Compound, Symmetry, Case, Theory, Remark, IP [eV], lab value
Ca3BN3(110) surface, P4/mmm, thickness t = 7.5 Å, GGA-PBEsol, -, 2.92, -
In2GaSbAs2, P3m1, "(11-20) surface, 8.8 Å film", GGA-PBE, -, 4.79, -
ordered Zr0.5Ti0.5O2(100) surface, Pmma, thickness t = 7.8 Å, HSE, -, 7.72, -
ordered InSe0.5S0.5, R3m, "2D sheet, 2L", PBE+D3(BJ), doubtful, 6.05, -
SrCaSTe(11-20) surface, R3m, thickness t = 11.0 Å, GGA-PBEsol, -, 4.24, -
ordered SnS0.5Se0.5(100) surface, Pmn21, thickness t = 4.1 Å, GGA-PBEsol, -, 4.86, -
ordered InAs0.8Sb0.2(100) surface, I-4m2, thickness t = 4.4 Å, LDA, -, 4.97, -
alpha-germanium monoselenide, Pnma, "2D sheet, 3L", rev-vdW-DF2, -, 4.72, "GeSe (orthorhombic (GeS-type, Pnma)): ionisation energy = 5.47 eV (photoemission)"
r-boron nitride, R3m, "2D sheet, 2L", HSE, doubtful, 6.55, -
HgSbSe3, -, 2D sheet, HSE06@PBE, -, 5.98, -
chalcopyrite copper gallium selenide(110) surface, I-42d, thickness t = 8.1 Å, GGA-PBE, -, 5.15, -
hexagonal barium chloride(10-10) surface, -, thickness t = 13.9 Å, HSE06@PBE, -, 7.83, -
HfO2, -, "(001) film, about 10 Å thick", r²SCAN, -, 6.12, -
tetragonal stannous oxide, -, "2D sheet, 3L", LDA, -, 4.32, "SnO (P4/nmm): ionisation energy = 4.65 eV (film, p-type, measured in air, photoelectron spectroscopy in air)"
cubic CsO4Cl(110) surface, -, thickness t = 5.7 Å, GGA-PBE, "doubtful: the cells may differ in a second way, such as a distortion that only some of them made, so their differences needn't come from the stated change", 6.96, -
MgZnO2, Cm, "(010) surface, 8.2 Å film", r²SCAN, -, 5.83, -
TiSTe, -, 2D sheet, HSE, doubtful, 5.39, -
TiSnS4, Cm, "sheet, 3 layers", r2SCAN+rVV10, doubtful, 6.62, -
LiH (lithium hydride), Fm-3m, "(110) surface, thickness t = 5.7 Å", LDA, -, 4.61, -
alpha-quartz GeO2, P3221, "(0001) surface, 9.6 Å film", HSE06@PBE, -, 9.65, -
WPSb(010) surface, Cmc21, thickness t = 6.0 Å, LDA, -, 4.87, -
WMoTe2Se2, -, 2D sheet, HSE06@PBE, -, 5.00, -
KF, Fm-3m, "(001) surface, 5.4 Å film", TPSS, -, 5.93, KF (Fm-3m): ionisation energy = 10.44 eV (photoelectric threshold)
ordered GaP0.5As0.5(11-20) surface, R3m, thickness t = 3.9 Å, r²SCAN, -, 5.59, -
Sc5AlN6(10-10) surface, P31m, thickness t = 5.4 Å, GGA-PBEsol, -, 3.07, -
tetragonal silicon disulfide(110) surface, I-42d, thickness t = 12.0 Å, PBE+D3(BJ), -, 6.77, -
zinc-blende InP, F-43m, "(110) surface, 8.4 Å film", GGA-PBE, -, 5.24, "ionisation energy = 5.85 eV ((110) face, photoemission)"
K2CdSiSe4(100) surface, I-4, thickness t = 11.3 Å, GGA-PBE, -, 5.27, -
HfSnS4, -, "film, in (110) orientation,, parent-cubic {100} orientation, thickness of about 8 Å, with replacement of the outermost sulfur by selenium", LDA, -, 6.23, -
SiO2 (silicon dioxide), -, "film, in (001) orientation,, ≈9 Å thick, O → Se substitution at the outermost O sites", HSEsol, -, 7.24, -
InAlPSb(11-20) surface, R3m, thickness t = 6.3 Å, GGA-PBEsol, -, 5.00, -
wurtzite indium(III) antimonide(11-20) surface, P63mc, thickness t = 11.7 Å, r2SCAN+rVV10, -, 4.92, InSb (F-43m): ionisation energy = 4.77 eV